{"formula": "defect chalcopyrite CdGa₂Te₄", "sg": "I4̄, tetragonal", "case": "biaxial ε_∥ = +2.4%, (001) plane", "xc": "r²SCAN+D3(BJ)", "average volume per atom [A^3/atom]": 32.6, "expt.": "unstrained CdGa2Te4 (I-4): volume = 31.32 Å³/atom (diffraction)"}
{"formula": "CdH2", "sg": "Fm-3m", "xc": "PBE", "average volume per atom [A^3/atom]": 11.0}
{"formula": "Ge₆STe₅", "sg": "P1, triclinic", "xc": "PBEsol", "distance from germanium to the furthest atom in its first coordination sphere [Å]": 3.185}
{"formula": "HfNiGe2Si2", "sg": "F222", "xc": "r2SCAN", "near-Fermi-level density of states (DOS, window half-width ≈ 0.2 eV) [states/eV per atom]": 0.537}
{"formula": "Sr₂Ti₂Bi₂OF₂", "sg": "I4/mmm, tetragonal", "xc": "r2SCAN", "average volume per atom [A^3/atom]": 20.3}
{"formula": "BaSrZr₂O₆", "sg": "Amm2, orthorhombic", "case": "+2.4% uniaxial deformation along [001], cell otherwise fixed", "xc": "PBEsol", "computed smallest valence-to-conduction band gap at the same k-point [eV]": 3.473}
{"formula": "CaPd₅", "sg": "P6/mmm, hexagonal", "case": "cell parameters taken from CaCu₅", "xc": "PBEsol", "near-Fermi-level density of states (DOS, window half-width ≈ 0.2 eV) [states/eV per atom]": 0.655}
{"formula": "L12 TaCo₃", "xc": "PBEsol", "C44 [GPa]": 191.9, "Poisson's ratio ν_H in the Hill approximation": 0.266, "speed of sound (longitudinal, polycrystalline) [km/s]": 6.084, "polycrystalline transverse sound velocity [km/s]": 3.433, "Debye temperature from elastic constants [K]": 502.8}
{"formula": "Mo₃Co", "sg": "Cmmm, orthorhombic", "xc": "LDA", "mean carrier speed at the Fermi energy [10⁵ m/s]": 4.360}
{"formula": "TaNiH", "sg": "Cm, monoclinic", "case": "cell parameters taken from TaVH", "xc": "PW91", "near-Fermi-level density of states (DOS, window half-width ≈ 0.2 eV) [states/eV per atom]": 0.660, "mean carrier speed at the Fermi energy [10⁵ m/s]": 3.337}
{"formula": "Mo₃WS₈", "case": "isolated sheet, isotropic in-plane strain of +3.2%", "xc": "PBEsol", "VBM depth below vacuum [eV]": 5.58}
{"formula": "Sr₂HfSnO₆", "sg": "I4/m, tetragonal", "xc": "MACE-MPA-0 (machine-learned potential)", "average volume per atom [A^3/atom]": 13.8}
{"formula": "Cd6S3Se2Te", "sg": "Cm", "case": "-1.5% uniaxial strain along [001], other dimensions held", "xc": "PBE+D4", "conduction-band effective mass [m_e]": 0.09}
{"formula": "InGaAlAs₃", "sg": "Cm, monoclinic", "case": "+1% uniaxial deformation along [001], cell otherwise fixed", "xc": "GFN1-xTB (tight binding)", "ΔE vs. the undeformed cell [meV atom⁻¹]": 0.579, "tension-positive uniaxial stress [GPa]": 0.772}
{"formula": "HfZrS₄", "sg": "P3̄m1, trigonal", "xc": "GLLB-SC", "computed smallest valence-to-conduction band gap at the same k-point [eV]": 2.476}
{"formula": "Au₅Ni₃Sn₈", "sg": "P3̄m1, trigonal", "xc": "PBEsol", "formation energy per atom [eV per atom]": -0.25}
{"formula": "Fe₄SbP", "sg": "P4mm, tetragonal", "xc": "revPBE", "near-Fermi-level density of states (DOS, window half-width ≈ 0.4 eV) [states/eV per atom]": 0.871, "maximum local spin moment [μB]": 2.610}
{"formula": "Zr₃NbC₄", "sg": "R3̄m, rhombohedral", "case": "biaxial ε_∥ = +1%, (0001) plane", "xc": "r2SCAN", "average volume per atom [A^3/atom]": 12.8}
{"formula": "Sn₃SSe₅", "sg": "P3m1, trigonal", "xc": "rVV10", "computed band gap [eV]": 0.42, "expt.": "Sn3SSe5 (alloy, P-3m1): optical gap = 1.41 eV (300 K, piezoreflectance)"}
{"formula": "Ca₂Hf₂SiCl₅", "sg": "Immm, orthorhombic", "xc": "PBE", "average volume per atom [A^3/atom]": 23.9}
{"formula": "ScInAlN₃", "sg": "P3m1, trigonal", "xc": "AM05", "conduction-band effective mass [m_e]": 0.51}
{"formula": "columbite TiO₂", "xc": "revTPSS", "computed band gap [eV]": 2.68, "expt.": "TiO2 (Pbcn): optical gap = 3.18 eV (nanostructure, roughly, taken as an indirect gap, at an unstated temperature, by EELS and diffuse reflectance, on a nanocrystalline powder)"}
{"formula": "Ta3NbO10", "sg": "Pmm2", "xc": "PET-MAD-S 1.6 (machine-learned potential)", "average volume per atom [A^3/atom]": 12.4}
{"formula": "scheelite-type YVO₄", "sg": "I4₁/a, tetragonal", "xc": "PBEsol", "remark": "without LO-TO splitting", "highest phonon wavenumber at q = 0 (without LO–TO splitting) [cm-1]": 831, "expt.": "highest zone-centre phonon = 829.4 cm⁻¹ (Raman scattering)"}
{"formula": "Hf₂GeO₆", "sg": "Immm, orthorhombic", "xc": "HSE06", "computed band gap [eV]": 2.32}
{"formula": "Na₃V₆N₁₁", "sg": "P4bm, tetragonal", "case": "ε_[100] = -2%, uniaxial", "xc": "r²SCAN+D3(BJ)", "computed band gap [eV]": 1.07}
{"formula": "GaS", "case": "sheet, +3% biaxial strain in its plane", "xc": "r2SCAN", "VBM depth below vacuum [eV]": 6.29}
{"formula": "Ga₃NAs₂", "sg": "I4̄m2, tetragonal", "case": "cell parameters taken from Al₃NAs₂", "xc": "r2SCAN", "K_0 [GPa]": 114}
{"formula": "Cu2ZnGeTe4", "sg": "I-42m", "xc": "PBE+D3", "polycrystalline shear modulus in the Voigt-Reuss-Hill approximation [GPa]": 21.92, "E_Hill [GPa]": 58.85, "C11 [GPa]": 81.56, "C12 [GPa]": 53.26, "C13 [GPa]": 52.49, "C33 [GPa]": 80.10}
{"formula": "Ti4Ni4GeSi3", "sg": "Pm", "case": "+6.75% shear strain between [010] and [001]", "xc": "PBEsol", "near-Fermi-level density of states (DOS, window half-width ≈ 0.4 eV) [states/eV per atom]": 0.531, "ΔE vs. the undeformed cell [meV atom⁻¹]": 21.50, "shear stress [GPa]": 7.849}
{"formula": "KLiS₂", "sg": "P6₃/mmc, hexagonal", "xc": "PBEsol", "computed smallest valence-to-conduction band gap at the same k-point [eV]": 1.807}
{"formula": "kappa-Al₂O₃", "case": "biaxial ε_∥ = -2%, (001) plane", "xc": "r2SCAN", "distance from oxygen to the furthest atom in its first coordination sphere [Å]": 2.243, "out-of-plane strain normal to (001) [%]": 1.394}